Simulation summary

With r2SCAN+D4, we obtain for selenium(II) chloride (SeCl2) in No. 19 a ΔE_f of -0.31 eV per atom.

Calculations on a (10-3) slab of Al15In4BAs20 in No. 1 with r2SCAN+rVV10 yield a surface energy σ of 0.81 J/m^2.

Calculations on sodium aluminum dioxide (NaAlO2) in No. 194 (temperature: 300, grain: 20) with r²SCAN yield a c-axis phonon thermal conductivity κ_ph at T = 300 K (Boltzmann transport equation, r²SCAN meta-GGA) of 13.17 W/mK.

Calculations on ScNi2B2C in I4/mmm with r²SCAN yield a theoretical density of 5.43 g cm⁻³, an energy relative to competing phases of -4 meV per atom, a cohesion energy of 6.09 eV per atom and a DOS at the Fermi level of 0.54 per eV per atom.

Calculations on Sc4N3 (scandium nitride) in No. 221 with r²SCAN (remark: the magnetic order is undecided) yield a site magnetic moment (max.) of 0.05 Bohr magnetons, a μ_0M of 0.04 T, an absolute DOS spin polarization at E_F of 39 % and an energy advantage of parallel spin alignment over the best alternative arrangement of 0.0 meV per magnetic atom.

Calculations on cubic boron monoarsenide with an independent-particle absorption spectrum (r2SCAN, shifted to G0W0's gap) (remark: by direct transitions alone, 2.24 eV above the indirect gap) yield an E(α = 1 μm⁻¹) of 4.30 eV.

Calculations on CsY4BiTe4 (cesium yttrium bismuth telluride) in No. 160 with r²SCAN yield a magnetization M of 0.00 μB/atom.

Calculations on Ac3Os intermetallic in No. 182 with r²SCAN yield a magnetization M of 0.00 μB/atom.

Calculations on rhombohedral lead(II) zirconate in No. 161 with r²SCAN yield a calculated energy band gap of 3.53 eV.

Calculations on anti-ThCr2Si2-type BiLa2O2 (wavelength: 633, thickness: 10) with GGA-PBEsol yield a lowest principal plasma energy of 0.18 eV, a ratio of the second-largest to the largest principal plasma energy of 1, a transparency bandwidth above the lowest plasmon energy of 0.32 eV, a reflectance at 633 nm of 11 %, a localized surface plasmon resonance quality factor −ε_1/ε_2 at 633 nm of 0.00 and a CIELAB lightness of 49.

Calculations on dithallium oxide (Tl2O) in No. 166 with r2SCAN+rVV10 yield a ΔE_f of -0.68 eV per atom. When Tl2O (R-3m) is measured, the formation enthalpy is -180.8 kJ/mol.

With r²SCAN, we obtain for HfTi2Mo3Si12 (hafnium titanium molybdenum silicide) in No. 21 a bulk modulus K of 181 GPa.

With r2SCAN+rVV10, we obtain for Rb4ThSe8 (rubidium thorium selenide) in No. 82 a magnetization M of 0.00 μB/atom.

Calculations on GeTe2O8 in No. 12 with HSE yield a calculated energy band gap of 2.52 eV.

With r2SCAN+U, we obtain for iron(III) titanate (Fe2TiO5) in No. 15 a calculated smallest direct band-gap energy E_g,dir of 2.52 eV. In the lab, Fe2TiO5 (alloy, Cmcm) shows a smallest direct gap of 2.16 eV (diffuse reflectance).

With r2SCAN's bands fitted to HSE06's (with spin-orbit coupling), we obtain for Tl2CaTe2 in R-3m (temperature: 600, bands: hse06, carriers: holes, doping: 19) an E_g of the adopted band structure in HSE06 with spin-orbit interaction of 0.92 eV.